With DFT (PBEsol), we obtain for CdHgS2 (space group P-4m2) a V/N of 25.2 Å³ per atom.

Calculations on In (space group I4/mmm) (at 0.5 GPa) with r2SCAN meta-GGA yield a V/N of 26.0 Å³ per atom. In experiments on In (I4/mmm) at ambient pressure, the volume is 26.02 Å³/atom (diffraction).

Calculations on fluorite-type scandium dihydride with DFT (PBE) yield a V/N of 9.0 Å³ per atom. In experiments on it, the volume is 9.12 Å³/atom (diffraction).

Calculations on trigonal ordered Ga0.5Al0.5N (space group #156) (+2.4% biaxial strain in the (0001) plane) with optB88-vdW yield a V/N of 11.7 Å³ per atom.

Calculations on cristobalite-type boron phosphate (+1.5% biaxial strain in the (100) plane) with DFT (PBEsol) yield a V/N of 11.0 Å³ per atom. In experiments on unstrained BPO4 (I-4), the volume is 10.38 Å³/atom (diffraction).

Calculations on merenskyite (palladium ditelluride) with WC yield a V/N of 24.5 Å³ per atom. Experimentally, it has a volume of 23.90 Å³/atom (113 K, diffraction).

With PBE+D4, we obtain for rhombohedral As2 B1 Ga1 (space group #160) a V/N of 18.2 Å³ per atom.

Calculations on fluorite-type cobalt disilicide (space group #225) with r2SCAN meta-GGA yield a V/N of 12.5 Å³ per atom. As measured, CoSi2 (Fm-3m) has a volume of 12.87 Å³/atom (diffraction).

With PET-OMAD-S (machine-learned potential), we obtain for cubic elemental silver (Ag) (space group #225) a V/N of 16.6 Å³ per atom. In experiments on Ag (Fm-3m), the volume is 16.87 Å³/atom (diffraction).

Calculations on orthorhombic Al1 Ga1 P1 Sb1 (space group #25) with PBE+D3(BJ) yield a V/N of 24.3 Å³ per atom.

Calculations on tetragonal Ag2 Al1 Cu1 (space group #119) with r2SCAN meta-GGA yield a V/N of 15.1 Å³ per atom.

With DFT (PBE), we obtain for C (space group Fd-3m) (-0.8% uniaxial strain along [001]) a V/N of 5.7 Å³ per atom. In the lab, unstrained C (Fd-3m) shows a volume of 5.67 Å³/atom (323 K, diffraction).

Calculations on trigonal B2 Ga1 N2 P1 (space group #156) with PET-OMat-S (machine-learned potential) yield a V/N of 9.9 Å³ per atom.

Calculations on rhombohedral bismuth with r2SCAN meta-GGA yield a V/N of 36.6 Å³ per atom. Experimentally, it has a volume of 35.38 Å³/atom (diffraction).

With PET-MAD-S 1.6 (machine-learned potential), we obtain for hexagonal ordered Ta0.5Nb0.5C (space group #187) a V/N of 13.1 Å³ per atom.

With DFT-LDA, we obtain for rhombohedral ordered Mg0.5Zn0.5O (space group #166) (+3% biaxial strain in the (0001) plane) a V/N of 9.6 Å³ per atom.